Within PBE, SiC in R-3m is found to have a mean atomic volume of 11.1 A^3/atom. In the lab, SiC (R3m) shows a volume of 10.33 Å³/atom (diffraction).